Simulation summary

MoO3 (Cmcm) / r2SCAN / calculated band gap 0.4 eV; vs experiment: MoO3 (orthorhombic layered, Pnma): band gap = 3.0 eV
GaGe<sub>2</sub>SbS<sub>5</sub>, nanosheet / PBE / calculated band gap 0.7 eV
Ga<sub>2</sub>BP<sub>3</sub> (Imm2) / PBE0@PBE / calculated band gap 2.2 eV
NaBiTi<sub>2</sub>O<sub>6</sub> (sodium bismuth titanate) (C2/m), +2% biaxial strain parallel to (100), zero out-of-plane strain / PBE / calculated band gap 2.8 eV; vs experiment: unstrained Na0.5Bi0.5TiO3 (alloy, R3c): optical gap = 3.03 eV (ceramic, direct-gap Tauc plot, UV-visible Tauc plot)
trigonal Se (P3121) / GLLB-SC / calculated band gap 1.7 eV; vs experiment: band gap = 1.8 eV (hexagonal selenium, quoted experimental value)
purple plague (AuAl2) (Fm-3m), on the lattice of AuGa2 / LAK / calculated band gap 0.0 eV; vs experiment: unstrained AuAl2 (Fm-3m): band gap = 0 eV (a metal, no gap)
AlGa<sub>6</sub>InN<sub>8</sub> (P-42m) / rSCAN / calculated band gap 1.9 eV
TiWO5 (Cc) / PBE / calculated band gap 2.1 eV
Sb<sub>4</sub>TeSe (P-3m1), with the lattice vectors of Bi<sub>4</sub>TeSe / PBEsol / calculated band gap 0.0 eV
W3MoO12 (Amm2), +2.4% uniaxial strain along [010], other dimensions held / PBE0@PBE / calculated band gap 2.6 eV
FeRbTe<sub>2</sub> (C2/c) / MS2 / calculated band gap 0.6 eV
AlBiSc2O6 (R32) / PBE / calculated band gap 1.7 eV